At the DFT-PBEsol level, indium antimonate (space group P4/m, #83) shows a mean atomic volume of 15 Å³ per atom.
At the DFT-r2SCAN level, NbO5V (space group P4/n, #85) shows a mean atomic volume of 13 Å³ per atom.
According to DFT-r2SCAN, Ta3V2BeSi3 (space group Pnma) has a mean atomic volume of 14 Å³ per atom.
At the HSEsol level, Cl24Li6NaPb8 (space group C2, #5) shows a mean atomic volume of 27 Å³ per atom.
According to DFT-r2SCAN, Ag3FS (space group R3c, #161) has a mean atomic volume of 18 Å³ per atom.
At the DFT-r2SCAN level, magnesium pyrovanadate (space group P-1, #2) shows a mean atomic volume of 12 Å³ per atom. In experiments on it, the volume is 12.13 Å³/atom (diffraction).
At the HSE06+D3 level, Cd4F7NO3 (space group C2/m, #12) shows a mean atomic volume of 13 Å³ per atom.
At the DFT-r2SCAN level, barium superoxide (space group I4_1/amd, #141) shows a mean atomic volume of 40 Å³ per atom.
According to DFT-r2SCAN, Dy5Lu3Ir2In2 (space group F-43m) has a mean atomic volume of 26 Å³ per atom.
At the DFT-r2SCAN level, Ga2Se5Sr2 (space group Pna2_1, #33) shows a mean atomic volume of 28 Å³ per atom.
At the DFT-r2SCAN level, Cr3Lu2O12 (space group Pbcn, #60) shows a mean atomic volume of 18 Å³ per atom.
At the DFT-r2SCAN level, SiC (space group Pbam) shows a mean atomic volume of 10 Å³ per atom. Measurements on SiC (R3m) find a volume of 10.33 Å³/atom (diffraction).
At the r²SCAN+U level, CsCu3Co4Mn2O12 (space group C2/m) shows a mean atomic volume of 12 Å³ per atom.
At the DFT-r2SCAN level, AlAs6LiMgSi3 (space group Cc, #9) shows a mean atomic volume of 22 Å³ per atom.
According to r²SCAN+U, Er8WMo7O24 (space group P1) has a mean atomic volume of 12 Å³ per atom.
At the DFT-r2SCAN level, Li31CmPO8Cl15 (space group P4mm, #99) shows a mean atomic volume of 14 Å³ per atom.
At the DFT-r2SCAN level, Ag2NbO6Ta (space group C2/m, #12) shows a mean atomic volume of 14 Å³ per atom.
According to r²SCANh, HgO32Ti15 (space group C2/m, #12) (ISPIN = 1) has a mean atomic volume of 11 Å³ per atom.
According to r²SCAN+rVV10, Ca5Li10S20Si4Sn (space group I222, #23) has a mean atomic volume of 19 Å³ per atom.
According to DFT-r2SCAN, Au3Y (space group Pmmn, #59) has a mean atomic volume of 20 Å³ per atom.
According to DFT-r2SCAN, ScWB2 (space group Cmcm) has a mean atomic volume of 12 Å³ per atom.
At the DFT-r2SCAN level, CaHf3N5Sc (space group C2/m, #12) shows a mean atomic volume of 12 Å³ per atom.
At the DFT-r2SCAN level, GeO5Sr3 (space group P4/ncc, #130) shows a mean atomic volume of 15 Å³ per atom.
At the DFT-r2SCAN level, Hf3SnN2 (space group P-6m2) shows a mean atomic volume of 15 Å³ per atom.
According to r²SCAN+D4, Ge8SbTe (space group Cmc2_1, #36) has a mean atomic volume of 26 Å³ per atom.
At the DFT-r2SCAN level, Ag4S6SnTi (space group P3, #143) shows a mean atomic volume of 21 Å³ per atom.
At the r²SCAN+U level, Ac2CoHfO6 (space group P2_1/c, #14) shows a mean atomic volume of 14 Å³ per atom.
According to r²SCAN+rVV10, hexachlorobenzene (C6Cl6) has a mean atomic volume of 18 Å³ per atom.
According to DFT-HSE06, Cu2GeRhSe4 (space group I-42m, #121) has a mean atomic volume of 22 Å³ per atom.
According to r²SCAN+U, Mn2ScTaO6 (space group P1) has a mean atomic volume of 12 Å³ per atom.
According to r²SCAN+rVV10, Ba2H4Pt (space group Pnma, #62) has a mean atomic volume of 17 Å³ per atom.
According to DFT-r2SCAN, MnO12W6 (space group R-3, #148) has a mean atomic volume of 12 Å³ per atom.